Computed values

Yb2Si2O7 (ytterbium disilicate), (110) slab, ~11 Å thick, outermost O replaced by Se
functional: rMS-RPBEl
remark: 4f levels left out
computed Eg (direct): 4.164 eV

Nb4V2Mo3(11-20) (P-3m1), film 9.0 angstroms in thickness
functional: DFT-PBEsol
work function: 4.60 eV

AgGeSiP3(010) (Cm), film 3.8 angstroms in thickness
functional: DFT-PBEsol
valence band maximum below the vacuum level: 5.28 eV

SnPt2Se6 (P-31m), isolated sheet, 2-layer
functional: optB88-vdW
remark: doubtful
directionally averaged hole effective mass (harmonic mean): 1.141 m0

Ta2Rh(101) (I4/mcm), film 11.9 angstroms in thickness
functional: optB88-vdW
remark: doubtful: it includes the strain energy of another functional's geometry
specific surface energy: 2.76 J/m2

rutile iridium oxide, neutral V_O defect, 24-site supercell, μ_Ir at the Ir-rich limit
functional: DFT (LDA)
remark: doubtful: it includes the strain energy of another functional's geometry
E_f: 2.83 eV

Ir2Cu3(10-11) (R-3m), film 6.9 angstroms in thickness
functional: SOGGA
work function: 4.91 eV

PuOsB4(010) (Cmmm), film 4.7 angstroms in thickness
functional: DFT-PBEsol
remark: not the ground state
specific surface energy: 3.00 J/m2

HfCu2Al(10-10) (P6_3/mmc), film 10.8 angstroms in thickness
functional: HSE03
average DOS within approximately ±0.2 eV of the Fermi level: 0.405 states/eV per atom

Ir5Rh (Amm2), (110) surface, 3.5 Å film
functional: DFT-r2SCAN
work function: 5.03 eV

double perovskite Ca2FeOsO6(010), film 8.3 angstroms in thickness
functional: DFT-HSE06
remark: doubtful
net spin moment: 0.67 μB/atom

ordered ZrS1.25Se0.25Te0.5 (Pm), N_S defect (site 5 of 5), on 1 of 15 sublattice sites
functional: PET-OMAD-S (machine-learned potential)
remark: doubtful: it includes the strain energy of another functional's geometry
substitution energy: 0.58 eV

MgCd5Te6 (Cm), (010) surface, 20.6 Å film
functional: BLYP
electron affinity: 3.79 eV

YScAu2Ga2(11-20) (P-3m1), film 8.8 angstroms in thickness
functional: mBEEF
remark: doubtful: it includes the strain energy of another functional's geometry
specific surface energy: 1.54 J/m2

Si3CGe2 (P3m1), (11-20) surface, 5.5 Å film
functional: DFT-r2SCAN
average distance from each atom to its closest neighbor: 2.141 angstrom
geometric slab thickness excluding atomic radii: 4.741 angstrom
closest atom–atom distance: 1.811 angstrom

Sr2Au3Al4Sb (P-4m2), In_Au defect (4-fold site), on 1 of 12 sublattice sites
functional: r2SCAN+SOC
average DOS within approximately ±0.4 eV of the Fermi level: 0.376 states/eV per atom

Ag2HgI4 (silver tetraiodomercurate) (I-42m), (101)-oriented surface, film 22.6 angstroms in thickness
functional: GAM
computed band-gap energy: 1.63 eV
lab value: Ag2HgI4 (I-4): band gap 2.45 eV (nanostructure, diffuse reflectance)

In4BiTe3 (I4/mmm)
functional: DFT-PBEsol
average DOS within approximately ±0.4 eV of the Fermi level: 0.359 states/eV per atom

La4SnPbGe4 (P4/m)
functional: DFT-r2SCAN
heat of formation: -0.87 eV/atom

Y3AuAl3Ge2 (P31m), Lu_Y defect, on 1 of 9 sublattice sites
functional: PET-OMAD-S (machine-learned potential)
substitution energy: 0.29 eV

Ca2IrPd3Ga4 (P-4m2)
functional: r2SCAN+SOC
average DOS within approximately ±0.4 eV of the Fermi level: 0.405 states/eV per atom

ordered Ta0.5Nb1.5Ga (Amm2)
functional: PET-OMAD-S (machine-learned potential)
incompressibility: 158 GPa

ScTiCo2 (Fm-3m)
functional: DFT-PBEsol
remark: doubtful
net spin moment: 0.13 μB/atom

Au3AgCu2 (P4/mmm)
functional: PET-OMat-S (machine-learned potential)
heat of formation: -0.07 eV/atom

Ni7Cu2 (P-62m), neutral V_Ni defect (12-fold site), 27-site supercell, μ_Cu at the Cu-rich limit
functional: SevenNet-l3i5 (machine-learned potential)
E_f: 1.17 eV

In3Te4 (R-3m), Pd_In defect (site 1 of 2), on 1 of 12 sublattice sites
functional: SOGGA
average DOS within approximately ±0.4 eV of the Fermi level: 0.347 states/eV per atom

Mg2Zn2Al (P4/mbm), (100) surface, 13.2 Å film
functional: HSEsol
average DOS within approximately ±0.2 eV of the Fermi level: 0.361 states/eV per atom

CdZrF6 (cadmium hexafluorozirconate) (Fm-3m), (001)-oriented surface, film 12.7 angstroms in thickness
functional: DFT-HSE06
valence band maximum below the vacuum level: 11.10 eV

chalcopyrite zinc tin arsenide, Ni_Sn defect, on 1 of 8 sublattice sites
functional: SevenNet-l3i5 (machine-learned potential)
substitution energy: 0.92 eV

In2Ga3AsSb4 (Imm2), (100) surface, 4.4 Å film
functional: DFT-r2SCAN
specific surface energy: 0.41 J/m2

Y3Cu4Si2 (C2/m)
functional: DFT-HSE06
computed band-gap energy: 0.00 eV

MnIr2Al4(0001) (R-3m), film 20.1 angstroms in thickness
functional: rev-vdW-DF2
remark: doubtful: it includes the strain energy of another functional's geometry
specific surface energy: 1.81 J/m2